Q: What does WC give for HfNbN2 (space group P3m1) (on the lattice of TaNbN2)?
A: The density of states within about 0.2 eV of the Fermi energy is 0.718 states/eV per atom and the average vF is 2.999 10⁵ m/s.

Task: estimate the PBE result for KTiOSe (space group Pmm2) (+1.5% biaxial strain in the (100) plane).
Answer: density of states within about 0.2 eV of the Fermi energy 0.519 states/eV per atom, average vF 1.940 10⁵ m/s, spin polarisation of the electronic states near the Fermi level 96.76 % and largest on-site spin moment 0.816 μB

Task: estimate the PBE+SOC result for a 2D sheet of GeSSe.
Answer: density of states within about 0.2 eV of the Fermi energy 0.142 states/eV per atom

Q: What does PBE give for FeBiBr (space group Pmn21) (on the lattice of FeBiI)?
A: The density of states within about 0.2 eV of the Fermi energy is 0.959 states/eV per atom, the spin polarisation of the electronic states near the Fermi level is -51.43 % and the largest on-site spin moment is 2.294 μB.

Q: What does LDA give for Ta2WS6 (space group Cm) (+2% biaxial strain in the (001) plane)?
A: The density of states within about 0.2 eV of the Fermi energy is 0.553 states/eV per atom.

Q: What does r2SCAN give for CdZn4SeTe4 (space group R-3m) (remark: doubtful)?
A: The density of states within about 0.2 eV of the Fermi energy is 0.330 states/eV per atom.

Task: estimate the PBE result for Hg2Cd (space group I4/mmm).
Answer: density of states within about 0.2 eV of the Fermi energy 0.304 states/eV per atom and average vF 10.96 10⁵ m/s

Q: What does r2SCAN give for a 2D sheet of TiSSe?
A: The density of states within about 0.2 eV of the Fermi energy is 0.202 states/eV per atom.

Q: What does r2SCAN+rVV10 give for Ti2WGe6 (space group C222)?
A: The density of states within about 0.2 eV of the Fermi energy is 0.294 states/eV per atom.

Q: What does revPBE give for calcite-type VBO3 (space group R-3c)?
A: The density of states within about 0.2 eV of the Fermi energy is 0.415 states/eV per atom, the spin polarisation of the electronic states near the Fermi level is 100 % and the largest on-site spin moment is 1.873 μB.

Q: What does PBEsol give for S (space group C2/m) (at 4.5 GPa) (remark: doubtful)?
A: The density of states within about 0.2 eV of the Fermi energy is 0.176 states/eV per atom and the enthalpy with the P3221 phase taken as zero is 225.3 meV atom⁻¹.

Task: estimate the LDA result for PdAgAl4 (space group P4/mmm).
Answer: density of states within about 0.2 eV of the Fermi energy 0.331 states/eV per atom

Task: estimate the PBEsol result for fluorite-type SnO2 (space group Fm-3m).
Answer: density of states within about 0.2 eV of the Fermi energy 0.029 states/eV per atom

Q: What does r2SCAN give for Pt3NiGeSi3 (space group Pm) (at 4 GPa)?
A: The density of states within about 0.2 eV of the Fermi energy is 0.255 states/eV per atom.

Task: estimate the PBE result for La2NiTiO6 (space group P4/mmm) (at 6 GPa).
Answer: density of states within about 0.2 eV of the Fermi energy 0.163 states/eV per atom, spin polarisation of the electronic states near the Fermi level 10.02 % and largest on-site spin moment 0.523 μB
Experimentally, La2NiTiO6 (P21/c) at ambient pressure has an ordered moment of 2.05 μB (for Ni, 1.5 K, neutron powder diffraction).

Task: estimate the r2SCAN result for CoNiAs2 (space group P-3m1) (-0.8% uniaxial strain along [11-20]).
Answer: density of states within about 0.2 eV of the Fermi energy 0.638 states/eV per atom and average vF 4.500 10⁵ m/s